Task: estimate the r2SCAN result for Ag3Au (P63/mmc, No. 194).
Answer: volume 17.4 Å³ per atom

Q: What does r2SCAN give for RbCaH2F (P4/mmm, No. 123) (ε_[100] = +0.8%, uniaxial)?
A: The volume is 18.1 Å³ per atom.

Q: What does HSE06 give for HgCd2SSe2 (P3m1, No. 156)?
A: The volume is 28.0 Å³ per atom.

Q: What does HSE06 give for MgLaCuP2 (P3m1) (-1.6% biaxial strain in the (11-20) plane)?
A: The volume is 20.2 Å³ per atom.

Q: What does LC-ωPBE give for In2Ga3As4Sb (Cm)?
A: The volume is 24.6 Å³ per atom.

Q: What does r2SCAN give for CsRbAgSb (Ama2, No. 40) ((001) in-plane biaxial strain of +3%)?
A: The volume is 42.4 Å³ per atom.

Q: What does PBEsol give for Mg2GeO4 (Imma) (at 12 GPa)?
A: The volume is 9.6 Å³ per atom.
Experiment gives Mg2GeO4 (Fd-3m) at ambient pressure a volume of 10.01 Å³/atom (diffraction).

Task: estimate the MS0 result for WNb (Fd-3m, No. 227).
Answer: volume 16.5 Å³ per atom

Q: What does r2SCAN give for Ca2TeO (P4/mmm, No. 123)?
A: The volume is 24.8 Å³ per atom.

Task: estimate the optB88-vdW result for ZnRuAs (P-62m).
Answer: volume 15.4 Å³ per atom

Task: estimate the AM05 result for Ti4GaB2S (P-6m2).
Answer: volume 13.6 Å³ per atom

Task: estimate the Tersoff (force field) result for Si5Ge3 (P-43m, No. 215).
Answer: volume 21.0 Å³ per atom

Q: What does r²SCAN+rVV10 give for CuAl2-type Ta2Ni (I4/mcm, No. 140)?
A: The volume is 15.3 Å³ per atom.
Measurements on it find a volume of 15.55 Å³/atom (diffraction).

Q: What does r2SCAN give for SrCuInS3 (Cmcm)?
A: The volume is 20.8 Å³ per atom.

Task: estimate the PBEsol result for Cd5S3Se2 (I-4m2, No. 119) (ε_[001] = -1%, uniaxial).
Answer: volume 26.0 Å³ per atom

Task: estimate the r²SCAN-L result for PtSi (Cmcm, No. 63).
Answer: volume 16.3 Å³ per atom
As measured, PtSi (Pnma) has a volume of 14.95 Å³/atom (diffraction).

Task: estimate the PET-OMAD-S+D3(BJ) (machine-learned potential) result for Mo3S3Se2Te (P3m1).
Answer: volume 18.0 Å³ per atom

Task: estimate the PBEsol result for TiZnNi6 (Cmmm).
Answer: volume 11.1 Å³ per atom

Q: What does SevenNet-l3i5 (machine-learned potential) give for Rb2NiBr5 (I4mm, No. 107)?
A: The volume is 35.6 Å³ per atom.

Q: What does vdW-DF2 give for Li4ZnN2 (R-3m, No. 166)?
A: The volume is 10.8 Å³ per atom.

Q: What does LDA give for Cs2Cd2SPo2 (C2/m) (+2% uniaxial strain along [001])?
A: The volume is 37.1 Å³ per atom.

Task: estimate the HISS result for Ge3C (R-3m, No. 166) ((0001) in-plane biaxial strain of +1.6%).
Answer: volume 17.3 Å³ per atom

Task: estimate the PET-OMat-S (machine-learned potential) result for BaMg2Au2 (I4/mmm).
Answer: volume 25.9 Å³ per atom

Task: estimate the r²SCAN+SOC result for Y2In2GaN5 (R-3m, No. 166) ((10-10) in-plane biaxial strain of -0.75%).
Answer: volume 12.6 Å³ per atom

Q: What does MACE-MPA-0 (machine-learned potential) give for Sc3GaO (Pm-3m, No. 221)?
A: The volume is 16.7 Å³ per atom.

Task: estimate the PBEsol result for SrCu2O3 (Cmmm, No. 65) (under 5 GPa pressure).
Answer: volume 12.3 Å³ per atom

Q: What does PET-MAD-S 1.6+D3(BJ) (machine-learned potential) give for Cd4SeSPo2 (I-4, No. 82)?
A: The volume is 31.5 Å³ per atom.

Task: estimate the SevenNet-0 (machine-learned potential) result for AuAlSe2 (P2/c, No. 13).
Answer: volume 22.9 Å³ per atom

Task: estimate the OFR2 result for MoPt2 (Immm, No. 71) (ε_[010] = -2%, uniaxial).
Answer: volume 14.9 Å³ per atom
Measurements on unstrained MoPt2 (Immm) find a volume of 15.06 Å³/atom (diffraction).

Task: estimate the r2SCAN result for SrGa2Te4 (I422, No. 97).
Answer: volume 33.5 Å³ per atom
As measured, SrGa2Te4 (Cccm) has a volume of 32.54 Å³/atom (diffraction).

Q: What does PET-OMat-S (machine-learned potential) give for zincblende ZnSe (F-43m, No. 216) (ε_[110] = -0.5%, uniaxial)?
A: The volume is 23.6 Å³ per atom.
Experiment gives unstrained ZnSe (F-43m) a volume of 22.55 Å³/atom (diffraction).

Task: estimate the r²SCAN+rVV10 result for CrGa2S4 (P-3m1, No. 164).
Answer: volume 20.2 Å³ per atom